Computed values

NbAs [I4_1md, #109], on the lattice of NbP; PET-OMat-S (machine-learned potential) (remark: without LO-TO splitting); highest optical phonon frequency at Γ: 327 cm^-1 [measured: unstrained NbAs (non-centrosymmetric body-centred tetragonal (NbAs type), I41md): highest zone-centre phonon 268.2 cm⁻¹ (single crystal, 300 K, polarized micro-Raman)]
GaAl2PAs2 [P3m1, #156]; PBE; lowest zone-center optical phonon frequency (negative if imaginary): 63.49 cm^-1
ordered LaGa0.5Al0.5O3 [P4/mmm, #123]; GW (G0W0 from PBE); theoretical bandgap energy: 4.72 eV
Zr2MoN3 [I4/mmm]; PBE; E_form: -1.42 eV/atom
Be5Sc [P6/mmm, #191]; PET-OMAD-S (machine-learned potential); volume per atom: 10.3 Å³ per atom
InGa3O6 [R3], +3% biaxial strain in the (0001) plane; PBE; average electron effective mass: 0.19 m0
4H-SiC, -0.8% biaxial strain in the (11-20) plane; PBE (remark: doubtful: the result may have an error that comes from the set-up or the analysis); average electron effective mass: 0.35 m0 [measured: unstrained SiC (4H, P63mc): electron mass 0.36 m_e (300 K)]
ordered W0.5Mo0.5Se2 [P-3m1, #164]; optB86b-vdW; volume per atom: 20.5 Å³ per atom
Ru3Co5 [Pmm2], -3% biaxial strain in the (010) plane; LDA; N(E) within ~0.2 eV of EF: 1.432 states/eV per atom; energy relative to the unstrained structure: 45.31 meV/atom; mean in-plane normal stress in the tension-positive convention: -22.64 GPa
GeSb2Se4 [I-4m2, #119]; LDA (remark: without LO-TO splitting); highest optical phonon frequency at Γ: 145 cm^-1
ε-MoO3, +1.6% uniaxial strain along [010], other dimensions held; rVV10; mean nearest-neighbour (NN) spacing: 1.782 Å; minimum first-shell coordination distance d_min of Mo: 1.692 Å; longest Mo bond length in the first coordination shell: 1.978 Å
AgScPt3O8 [R3m, #160]; PW91; E_form: -1.06 eV/atom
Cu2TeS4, free-standing 2D crystal; PBEsol; mean nearest-neighbour (NN) spacing: 2.343 Å; out-of-plane distance between the outermost atoms: 2.379 Å; lattice parameter a: 5.843 Å
Pd2RuNiGe2 [P-6m2, #187]; PBEsol; E_form: -0.28 eV/atom
Cu2ScAlO4 [C2/m, #12], +0.5% uniaxial strain along [010]; mBJ; theoretical bandgap energy: 2.17 eV
Pb2Si3C3Sn2 [R3m], at 16 GPa; PBEsol; volume per atom: 16.0 Å³ per atom
TiTa3Co8 [P3m1, #156]; MACE-MPA-0 (machine-learned potential); volume per atom: 12.7 Å³ per atom
BeZnSeTe [Pmm2], +3.6% biaxial strain in the (100) plane; PBE+D3(BJ) (remark: doubtful); mean electronic dielectric constant ε∞: 6.883
InNaO [P4/mmm]; SevenNet-0 (machine-learned potential); E_form: -0.97 eV/atom
CuSe [P4/nmm, #129]; PW91; N(E) within ~0.2 eV of EF: 0.679 states/eV per atom; average vF: 4.759 10⁵ m/s
NiPtF6 [R-3, #148]; PBE+U; highest spin moment of any atom: 1.850 μB
Co9S8 [Fm-3m]; PBE; volume per atom: 13.8 Å³ per atom [measured: volume 14.39 Å³/atom (diffraction)]
w-BAs; PBE0@PBE; theoretical Eg^dir: 3.675 eV [measured: BAs (F-43m): smallest direct gap 4.12 eV (298 K, ellipsometry)]
Fe5SiC [Cmcm]; PBE; volume per atom: 10.4 Å³ per atom
NbZrCrN3 [I4mm, #107], +1% biaxial strain in the (001) plane, other dimensions held; PBE (remark: doubtful: differences from other cells or methods may come from unequal k-meshes, smearings or other settings); highest spin moment of any atom: 2.229 μB
Fe2PdNi [P3m1], at 15 GPa; PBEsol; volume per atom: 10.7 Å³ per atom
CoRuAl2 [P4/mmm, #123]; PET-OMat-S (machine-learned potential); elastic constant C44: 120.9 GPa; Poisson's ratio (Hill): 0.262; longitudinal sound velocity vl (polycrystalline): 6.715 km s⁻¹; polycrystalline transverse sound velocity: 3.813 km s⁻¹; elastic Debye temperature θD: 541.6 K
SnC7 [Cm, #8]; GFN1-xTB (tight binding) (remark: doubtful: it relaxed to a cell whose proportions differ from the given one's by over 8%); elastic Debye temperature θD: 650.9 K
ordered AlSe0.5S0.5, free-standing 2D crystal; r²SCAN; ionization potential: 6.20 eV
ordered PbS0.5Se0.5 [R-3m, #166], at 0.5 GPa; PBE (remark: without LO-TO splitting); highest optical phonon frequency at Γ: 190 cm^-1
ordered Hf0.4Ti0.6N [C2/m, #12], -0.8% biaxial strain in the (001) plane; PBEsol; lattice parameter a: 10.07 Å; cell parameter along the b axis: 3.048 Å; c lattice constant: 7.539 Å; volumetric mass density: 9.392 g cm⁻³; mean nearest-neighbour (NN) spacing: 2.122 Å; minimum first-shell coordination distance d_min of Ti: 2.098 Å
EuCo2Al9 [P6/mmm, #191], +3% uniaxial strain along [1-100]; PBE; magnetic moment: 0.58 Bohr magnetons per atom